Simulation summary

At the r²SCAN level, In at the Ge position (InGe) in ordered ThSi0.5Ge0.5O4 in I-4m2 (site fraction 1/4) shows a substitution energy of 3.64 eV.
At the GGA-PBEsol level, a neutral vacant O site (VO) (next to 2 Al) in scandium aluminate (ScAlO3) in R32 (40-atom supercell) shows a calculated width of the largest electronic gap close to EF of 2.353 eV and a calculated HOMO-LUMO gap of 1.805 eV.
According to GGA-PBEsol, ScYN2 (110) in P4/mmm (4.7 Å thick film) has an ionization potential of 2.84 eV.
At the GGA-PBEsol level, RuNiGe2 in P4/mmm shows a ΔEf of -0.18 eV/atom.
At the PBE+D3(BJ) level, a sheet of ordered W0.5Mo0.5S1.75Se0.25 in Pm (1 ML) shows a ΔEf of -0.84 eV/atom.
According to vdW-DF-C09, Sb at the Mo position (SbMo) (site 2 of 2) in Mo2NbZrS8 in P3m1 (site fraction 1/6) (remark: doubtful: it includes the strain energy of another functional's geometry) has a substitution energy of 4.23 eV.
According to GGA-PBE, α-ThSi2-type lanthanum disilicide has a ΔEf of -0.67 eV/atom. Measurements on LaSi2 (I41/amd) find a formation enthalpy of -44.4 kcal/mol (298 K).
According to PET-OMAD-S (machine-learned potential), platinum digermanide (PtGe2) in Pnnm has a volume of 17.4 A^3/atom. Measurements on PtGe2 (Pnnm) find a volume of 17.39 Å³/atom (diffraction).
At the PBE+D3(BJ) level, Bi at a substitutional site (BiSe) in selenium (Se) in P3121 (site fraction 1/27) shows a lattice parameter a of 4.072 Å, a c-axis lattice parameter of 5.154 Å, an average bond length at the dopant site (2 nearest neighbors) of 2.753 Å and a relative change in volume per atom of 0.639 %.
According to vdW-DF2, AlBP2 in Cm has a mixing enthalpy with respect to P63mc BP and P63mc AlP of 163.5 meV/atom.
According to r²SCAN+rVV10, N at the O position (NO) (site 5 of 6) in Fe2CaSi4O12 in C2 (site fraction 1/24) (remark: not the ground state) has a total magnetic moment per cell of 19 μB and a maximum local spin moment of 3.973 μB.
At the GGA-PBE level, ordered Sn0.2Ge0.8Se0.4Te0.6 (010) in Cm (8.2 Å thick film) shows an electron affinity of 3.98 eV.
At the SevenNet-l3i5+D3(BJ) (machine-learned potential) level, S at the Br position (SBr) in NaAgBr2 in R-3m (site fraction 1/14) shows a substitution energy of 1.66 eV.
According to PW91, wurtzite gallium arsenide (remark: doubtful: the gap is so narrow that the bands may be crossed or inverted) has a calculated Eg of 0.12 eV. When GaAs (zincblende, F-43m) is measured, the band gap is 1.43 eV.
At the vdW-DF-C09 level, a neutral Mo-on-Se antisite (MoSe) (site 1 of 3) in ordered MoSe1.5Te0.5 in P3m1 (24-site supercell, all Δμ = 0 relative to the elemental phases) (remark: doubtful: it includes the strain energy of another functional's geometry) shows a ΔEf of 5.21 eV.
At the PET-OMat-S (machine-learned potential) level, In2AuCu2Ag3 in Pmm2 shows a volume of 18.1 A^3/atom.
At the GGA-PBE level, a sheet of Bi2SbAs3Se2Te7 (remark: doubtful) shows an electron affinity of 4.54 eV.
According to rev-vdW-DF2, a sheet of AlGaO3 in R3m (1 ML) (remark: doubtful) has an ionization potential of 8.59 eV.
At the r²SCAN level, Mn substituting for Mg (next to 2 Se and 2 Te) in Mg3SeTe2 in I-4m2 (6.67% Mn) shows a lattice parameter a of 4.450 Å, a c-axis lattice parameter of 18.74 Å, an average bond length at the dopant site (4 nearest neighbors) of 2.662 Å and a relative change in volume per atom of -0.318 %.
At the GGA-PBEsol level, chalcopyrite copper gallium sulfide in I-42d shows a calculated Eg of 0.84 eV. In the lab, CuGaS2 (I-42d) shows a band gap of 2.4 eV (chalcopyrite, 300 K).
At the PET-MAD-S 1.6 (machine-learned potential) level, AlSrGeH in P3m1 shows a volume of 19.4 A^3/atom.
According to WC, ZnSiPAs (11-20) in R3m (7.7 Å thick film) has an ionization potential of 5.19 eV.
According to r²SCAN, Nb at the Hf position (NbHf) in rocksalt hafnium nitride in Fm-3m (site fraction 1/27) (remark: doubtful) has a substitution energy of 1.31 eV.
According to PBE0@PBE, AlGaInP3 (11-20) in P3m1 (6.0 Å thick film) has a calculated Eg of 1.97 eV.